Q: What does DFT (r2SCAN) give for Mo<sub>2</sub>Ni<sub>21</sub>B<sub>7</sub> in Fm-3m, cubic?
A: The crystal density is 8.75 g/cm³, the energy relative to competing phases is 86 meV per atom, the cohesive energy (E<sub>coh</sub>) is 5.24 eV atom⁻¹ and the total DOS at the Fermi energy is 0.81 per eV per atom.

Q: What does r2SCAN+U give for a CuAs<sub>2</sub>O<sub>4</sub>(100) slab in P4<sub>2</sub>/mbc, tetragonal?
A: The surface energy σ is 0.21 J/m2.

As measured, YCo2 (Fd-3m) has a volume of 15.65 Å³/atom (diffraction).
Task: estimate the DFT (r2SCAN) result for cubic Laves phase YCo<sub>2</sub> in Fd-3m, cubic (spin-restricted).
Answer: average volume per atom 14.6 Å^3/atom

Q: What does DFT (r2SCAN) give for the (001) surface of Sr2Fe3CuAs4 in P42/mcm?
A: The E<sub>vac</sub> − E<sub>F</sub> is 1.29 eV.

Q: What does r2SCAN+rVV10 give for GaAl3O6 in R3?
A: The crystal density is 4.69 g/cm³, the energy relative to competing phases is 7 meV per atom and the cohesive energy (E<sub>coh</sub>) is 6.19 eV atom⁻¹.

Q: What does r2SCAN+rVV10 give for KGaHf<sub>2</sub>O<sub>6</sub> in Cmcm, orthorhombic?
A: The average volume per atom is 14.6 Å^3/atom.

In the lab, Fe2O3 (R-3c) shows an ordered moment of 4.6 μB (for Fe). In the lab, Fe2O3 (maghemite) shows a saturation magnetisation of 0.54 T.
Task: estimate the r2SCAN+U result for Fe<sub>2</sub>O<sub>3</sub> in C2/m, monoclinic.
Answer: maximum local magnetic moment 3.91 μB, saturation magnetic polarisation J<sub>s</sub> 0.00 T and energy gain of the FM state over the most stable alternative spin configuration -255 meV per magnetic atom

Q: What does DFT (r2SCAN) give for CuPd<sub>7</sub>S<sub>8</sub> in P2/m, monoclinic?
A: The net magnetization is 0.00 μB per atom.

Q: What does r2SCAN+rVV10 give for α-AgF<sub>2</sub>?
A: The net magnetization is 0.00 μB per atom.

Task: estimate the DFT-LDA result for W5Si3 in P4/nmm.
Answer: net magnetization 0.00 μB per atom

Task: estimate the hybrid DFT (HSE06) result for TiGeSi in Fdd2, orthorhombic.
Answer: calculated band gap 0.00 eV

Task: estimate the DFT (r2SCAN) result for Sc5Ir2Ga5 in Immm.
Answer: net magnetization 0.00 μB per atom

Task: estimate the DFT (r2SCAN) result for Mg<sub>2</sub>Sc<sub>2</sub>Te<sub>5</sub> in P6<sub>3</sub>/mmc, hexagonal.
Answer: average volume per atom 29.0 Å^3/atom

Task: estimate the evGW0 result for Y<sub>2</sub>AgAlO<sub>5</sub> in P-6m2, hexagonal.
Answer: calculated band gap 5.08 eV

Q: What does r2SCAN+U+rVV10 give for Cu5ZnRuV6O23 in P21?
A: The maximum local magnetic moment is 1.05 μB and the saturation magnetic polarisation J<sub>s</sub> is 0.20 T.

Q: What does an estimate of Ce³⁺'s light (PBEsol ΔSCF and a learned potential's force constants) give for N-wollastonite (YSiO2N) in C2/c?
A: The estimated Stokes shift of the Ce³⁺ emission is 0.16 eV and the predicted full width at half maximum of each of the two Ce³⁺ emission sub-bands at 300 K is 167 meV.